Simulation summary

orthorhombic CuO₃Sr₂ (Immm), -1% uniaxial strain along [001] by r2SCAN+rVV10 -> volume 14.2 Å^3/atom; vs expt.: unstrained CuO3Sr2 (Immm): volume = 14.54 Å³/atom (diffraction)
Nb2CoIr3 (C2/m) by PET-OMat-S (machine-learned potential) -> volume 15.3 Å^3/atom
TeAsCl (P3m1) by PBEsol+D3 -> volume 25.9 Å^3/atom
cubic AuNi₇ (Fm3̄m) by r²SCAN -> volume 11.5 Å^3/atom
hexagonal Ba₂Br₆Sr (P6̄2m) by PBEsol -> volume 31.1 Å^3/atom
tetragonal Cl₄Cs₂RbTl (I4/mmm), +2% uniaxial strain along [001] by SCAN+rVV10 -> volume 38.3 Å^3/atom
B2 MnNi, -0.8% uniaxial strain along [110] by HSEsol -> volume 12.4 Å^3/atom; vs expt.: unstrained MnNi (Pm-3m): volume = 13.23 Å³/atom (diffraction)
tetragonal Hf₄Ru (I4/m) by PET-MAD-S 1.6 (machine-learned potential) -> volume 20.1 Å^3/atom
hexagonal N₂TeZr₂ (P6₃/mmc), at 15 GPa by r2SCAN-L -> volume 15.3 Å^3/atom
Pb2SSe (I41/amd), at 2 GPa by r²SCAN -> volume 27.1 Å^3/atom
tetragonal AlGaGe₂Ta₈ (P422), -2.4% biaxial strain in the (001) plane by HSE06 -> volume 16.4 Å^3/atom
orthorhombic NbSiTa₂ (Ama2), -1% biaxial strain in the (010) plane by PET-MAD-S 1.6 (machine-learned potential) -> volume 16.5 Å^3/atom
layered perovskite LaNaO₄Ti by PBEsol -> volume 13.1 Å^3/atom
YAu (Cmcm) by PBEsol -> volume 23.1 Å^3/atom; vs expt.: YAu (Pm-3m): volume = 22.54 Å³/atom (diffraction)
cubic Mg₂OSc₆ (Fm3̄m) by PBEsol -> volume 20.3 Å^3/atom
triclinic As₂Ba₃N₈O₆P₄ (P1̄), +2.4% uniaxial strain along [001] by PBEsol -> volume 13.7 Å^3/atom